| formula | space group | case | method | remark | calculated smallest direct gap [eV] | measured |
|---|---|---|---|---|---|---|
| cubic K3Bi | - | uniaxial [110] strain of +2% | GW (G0W0@PBE) | - | 0.624 | - |
| 1T-HfS2 | - | ε_biax = +1% in the (0001) plane, all other strains zero | GW (G0W0@PBE) | - | 2.899 | - |
| yttrium scandium gallium nitride (YSc4GaN6) | Cm | - | HSE03 | - | 1.358 | - |
| As3N5 | Imm2 | -2.4% biaxial strain in the (100) plane | r2SCAN+rVV10 | - | 1.927 | - |
| rock salt AgBr | Fm-3m | - | HSE06 | - | 3.554 | AgBr (phase not stated): smallest direct gap 4.44 eV (4.2 K, exciton peak plus binding energy, optical absorption) |
| Cd6S3SeTe2 | P3m1 | (0001) in-plane biaxial strain of +4.5% | AM05 | - | 0.284 | - |
| indium gallium aluminum oxide (InGaAl2O6) | Cm | uniaxial [001] strain of +1.5% | LDA | - | 2.734 | - |
| Ge4SSe2Te | Pm | uniaxial [001] strain of +1.5% | PBEsol | - | 0.610 | - |
| Li7TaO6 | R3 | -1.5% uniaxial strain along [0001] | HSE06@PBE | - | 6.743 | - |
| wurtzite GeC | P63mc | started as wurtzite | AM05 | - | 2.898 | - |
| SnSi2O6 | C222 | - | HSE06@PBE | - | 5.150 | - |
| Ti2N2FBr | - | freestanding sheet, +1.5% equibiaxial in-plane strain | GLLB-SC | - | 1.627 | - |
| MgLi2SiS4 | Pmn21 | - | PBE0 | - | 5.234 | - |
| calcium aluminum tin oxide (CaAl2SnO6) | R32 | - | PBEsol | - | 1.238 | - |
| CdHgZn3S5 | R3m | -0.8% biaxial strain in the (0001) plane | r²SCAN | - | 1.144 | - |
| zinc blende SiGe | F-43m | - | HSE06@PBE | - | 2.016 | - |
| BiSbTe3 | - | freestanding sheet | HSE06 | - | 1.334 | - |
| strontium calcium molybdenum oxide (Sr2CaMoO6) | Fm-3m | 4.5 GPa | PBE0@PBE | - | 4.667 | Sr2CaMoO6 (P21/c) at ambient pressure: band gap 2.7 eV (powder, diffuse reflectance) |
| TiMoSTe3 | P3m1 | uniaxial [0001] strain of -2.25% | r2SCAN+rVV10 | doubtful: the gap is so narrow that the bands may be crossed or inverted | 0.362 | - |
| Hg2Nb2O7 pyrochlore | - | - | PBEsol | - | 0.992 | - |
| zinc-blende BeSe | F-43m | -2% uniaxial strain along [110] | GW (G0W0@PBEsol) | - | 5.630 | unstrained BeSe (zincblende, F-43m): smallest direct gap 5.5 eV (direct gap at zone centre) |
| yttrium indium gallium nitride (YIn2GaN4) | I4/mmm | - | r2SCAN+rVV10 | - | 1.000 | - |
| W3MoSe6Te2 | Pm | (001) in-plane biaxial strain of -2.4% | PBE+D3(BJ) | - | 0.810 | - |
| wurtzite BN | - | (10-10) in-plane biaxial strain of +2% | LAK | - | 8.825 | BN (hexagonal (layered), P63/mmc): smallest direct gap 6.42 eV (film, 300 K, photocurrent excitation spectroscopy) |